First-principles data

Formula	Symmetry	System	Functional	Atomic volume [Å^3/atom]	lab value
Mn1 Te4 Ti1	#12	at a pressure of 6 GPa	r2SCAN+rVV10	24.0	-
24R-SiC	#160	-	GFN1-xTB (tight binding)	11.3	volume 10.37 Å³/atom (24-layer polytype, diffraction)